Calculated properties

We ran PBEsol on a (10-10)-oriented surface of In3Ni2 (space group P-3m1, trigonal) (thickness t = 3.8 Å) and found that its mean NN distance is 2.479 Å, its z_max − z_min of the slab's atomic positions is 2.802 Å and its separation of the closest pair of atoms is 2.397 Å.
When a (100) thin film of TiSi (~7 Å thick) is calculated with PW91, the DOS near E_F (about ±0.2 eV) is 0.719 states/eV per atom.
We ran PBEsol on a (11-20)-oriented surface of NiPtFe (space group P3m1, trigonal) (thickness t = 6.6 Å) and found that its workfunction is 4.73 eV.
When a (11-20)-oriented surface of NiAs-type PtSb (thickness t = 6.3 Å) is calculated with PET-MAD-S 1.6 (machine-learned potential), the specific surface energy is 0.82 J m-2.
When a two-dimensional (2D) nanosheet of Ga2In2SSe3 (space group Cm, monoclinic) (1 ML) is calculated with LDA (remark: doubtful), the electron affinity (EA) is 4.40 eV.
We ran GW (G₀W₀@PBE) on Y4P2S3 (space group P-43m, cubic) and found that its calculated band gap E_g is 0.65 eV.
When MnP-type NiGe is calculated with PET-OMat-S (machine-learned potential), the enthalpy of formation is -0.29 eV per atom.
When a (11-20)-oriented surface of hexagonal NiTe (thickness t = 6.0 Å) is calculated with LDA, the specific surface energy is 0.77 J m-2.
We ran PW91 on a Cu dopant on a Fe site in NiCo2Fe (space group P4/mmm, tetragonal) (12.5% Cu doping) and found that its DOS near E_F (about ±0.4 eV) is 1.016 states/eV per atom, its spin polarisation near the Fermi level is -45.57 %, its total spin moment m_s of the cell is 47.92 Bohr magnetons and its largest local spin magnetic moment μ_spin is 2.624 Bohr magnetons.
We ran PBE on a (0 0 1)-oriented surface of Ga4Ni3 (space group C2/m, monoclinic) (thickness t = 13.7 Å) and found that its DOS near E_F (about ±0.2 eV) is 0.501 states/eV per atom.
We ran r2SCAN on a neutral Zn vacancy (site 2 of 3) in Zn5MgSe6 (space group Pmm2, orthorhombic) (24-atom supercell, referenced to the pure elements) and found that its E_f is 3.85 eV.
We ran PBEsol on a neutral Cs vacancy in vacancy-ordered double perovskite SnCs2Br6 (36-atom supercell) and found that its mean radial displacement of the defect's first coordination shell (positive outward) is 0.040 Å and its largest displacement of a host atom is 0.041 Å.
When a (0 0 1)-oriented surface of PbMg (space group C2/m, monoclinic) (thickness t = 5.4 Å) is calculated with PBE, the specific surface energy is 0.36 J m-2.
When Mo3ReS5Te3 (space group Cm) is calculated with PBE+D3(BJ), the V/N is 19.6 Å3/atom.
We ran PBEsol on a two-dimensional (2D) nanosheet of CdI2-type PtSe2 (N = 4 layers) and found that its workfunction is 4.82 eV.
We ran PET-OMat-S (machine-learned potential) on Ge2BiSbS5 (space group Cm) and found that its V/N is 25.2 Å3/atom.
When InScN2 (space group R-3m, rhombohedral) is calculated with PBE0, the calculated band gap E_g is 3.87 eV.
When Mn substituting for Si (site 2 of 5) in Si5Ge3Sn2 (space group R3m) (6.67% Mn) is calculated with PBE, the DOS near E_F (about ±0.4 eV) is 0.153 states/eV per atom, the spin polarisation near the Fermi level is 38.62 %, the total spin moment m_s of the cell is 3.469 Bohr magnetons and the largest local spin magnetic moment μ_spin is 3.343 Bohr magnetons.
We ran PBEsol on CaNi2Si (space group P63/mmc) and found that its DOS near E_F (about ±0.4 eV) is 0.545 states/eV per atom.
We ran HSE06+D3(BJ) on AgYCs2F6 (space group Fm-3m, cubic) and found that its calculated smallest direct gap is 5.575 eV.
When the (11-20) surface of MgGeN2 (space group P3m1) (4.8 Å film) is calculated with HSE06, the calculated smallest direct gap is 1.990 eV. When MgGeN2 (Pna21) is measured, the band gap is 4.28 eV (film, optical transmittance).
When a (1 0 0)-oriented surface of Fe2BaPAs (space group I4mm, tetragonal) (thickness t = 7.7 Å) is calculated with revPBE (remark: doubtful), the workfunction is 3.66 eV.
We ran HSE06@PBE on a (0 1 0)-oriented surface of Ga2AsN (space group Cm, monoclinic) (thickness t = 10.7 Å) and found that its ionization energy is 5.72 eV.
We ran PBE on a (1 0 1)-oriented surface of Fe2KAs2 (space group I4/mmm, tetragonal) (thickness t = 3.6 Å) and found that its mean NN distance is 2.536 Å, its z_max − z_min of the slab's atomic positions is 2.650 Å and its separation of the closest pair of atoms is 2.325 Å.
We ran PBEsol on an In dopant on a Sn site in SnGeN2 (space group Ima2, orthorhombic) (1/8 substitution) and found that its ΔE_sub is 0.64 eV.
We ran PBE on a (10-10)-oriented surface of IrMn3 (space group P6_3/mmc, hexagonal) (thickness t = 8.8 Å) (remark: doubtful: it includes the strain energy of another functional's geometry) and found that its specific surface energy is 2.70 J m-2.
We ran r2SCAN on a neutral Ga vacancy in GaIn3N3As (space group P3m1, trigonal) (32-atom supercell) (remark: doubtful) and found that its total spin moment m_s of the cell is 0.093 Bohr magnetons and its largest local spin magnetic moment μ_spin is 0.012 Bohr magnetons.
We ran HSE06@PBE on a (11-20)-oriented surface of AlN (thickness t = 9.3 Å) and found that its ionization energy is 6.78 eV. As measured, AlN (P63mc) has an ionisation energy of 9.5 eV (air-exposed epitaxial film, unchanged after sputter and anneal, synchrotron ARUPS).
We ran LDA on the (100) surface of GaAl2N2As (space group I-4m2) (6.8 Å film) and found that its workfunction is 3.88 eV.
When a (1 0 0)-oriented surface of orthorhombic SnAg3 (thickness t = 7.3 Å) is calculated with PBE, the mean NN distance is 2.979 Å, the z_max − z_min of the slab's atomic positions is 5.100 Å and the separation of the closest pair of atoms is 2.916 Å.
We ran PET-MAD-S 1.6 (machine-learned potential) on MoTiN2 (space group P-6m2, hexagonal) and found that its enthalpy of formation is -1.15 eV per atom.
When a (0 1 0)-oriented surface of InCu2ScO4 (space group C2/m, monoclinic) (thickness t = 4.9 Å) is calculated with PBEsol, the electron affinity (EA) is 3.68 eV.